DFT-HSE06 gives Li24RuNb7O28 (P1, No. 1) a calculated energy gap of 1.39 eV. DFT-HSE06 gives anti-K2NiF4-type Ca4Bi2O a calculated energy gap of 1.45 eV. DFT-HSE06 gives Na2Nd2PtO6 (C2, No. 5) (remark: 4f levels left out) a calculated energy gap of 3.83 eV. DFT-HSE06 gives KMo3Se3 (P6_3/m, No. 176) a calculated energy gap of 0.00 eV. DFT-HSE06 gives barium squarate (I4/mcm, No. 140) a calculated energy gap of 4.18 eV. DFT-HSE06 predicts that Ti2VO5 (C2/c, No. 15) has a calculated energy gap of 1.32 eV. DFT-HSE06 predicts that wurtzite zinc monosulfide has a calculated energy gap of 3.50 eV. When it is measured, the band gap is 3.91 eV (2H, 2 K, gap at Gamma). DFT-HSE06 gives ZnBeSi2N4 (Pc, No. 7) a calculated energy gap of 6.08 eV. r2SCAN+rVV10 gives LiGeSbSe3 (P2_1, No. 4) a calculated energy gap of 0.47 eV. DFT-HSE06 gives ZrO2 (Pbcn) a calculated energy gap of 5.96 eV. As measured, ZrO2 (P21/c) has a band gap of 5.5 eV. r2SCANh predicts that Ca8In15SbO32 (R-3m, No. 166) has a calculated energy gap of 1.70 eV. DD-r2SCANH with spin-orbit coupling predicts that SrSi2 (Pnma) has a calculated energy gap of 1.07 eV. Experimentally, SrSi2 (P4132) has a band gap of 0.04 eV (infrared optical conductivity). DFT-r2SCAN gives PtSi15B8P8 (C2, No. 5) a calculated energy gap of 0.00 eV. DFT-r2SCAN predicts that HfZr23N12 (Pmm2, No. 25) has a calculated energy gap of 0.00 eV. r2SCAN0 predicts that Sr23ScZr4O32 (Cmmm, No. 65) has a calculated energy gap of 0.00 eV. DFT-HSE06 predicts that orthorhombic barium dihydride has a calculated energy gap of 3.83 eV. DFT-HSE06 predicts that BiAlSe3 (Ama2, No. 40) has a calculated energy gap of 2.24 eV. DFT-HSE06 predicts that NaYS4 (P4/nbm, No. 125) has a calculated energy gap of 1.92 eV. r2SCAN+rVV10 predicts that Cs8K8Pb15IrCl48 (P1, No. 1) has a calculated energy gap of 1.41 eV. DFT-r2SCAN predicts that Th3Rh7Be2 (R-3m) has a calculated energy gap of 0.00 eV. DFT-HSE06 gives sodium sulfocyanate (Pnma, No. 62) a calculated energy gap of 5.34 eV. DD-r2SCANH with spin-orbit coupling gives stannite CuZn2InS4 (I-42m) a calculated energy gap of 2.31 eV. DFT-HSE06 predicts that diyttrium tritelluride (Fddd, No. 70) has a calculated energy gap of 1.19 eV. rev-vdW-DF2 predicts that Na2SiAs2 (Ibam, No. 72) has a calculated energy gap of 0.63 eV.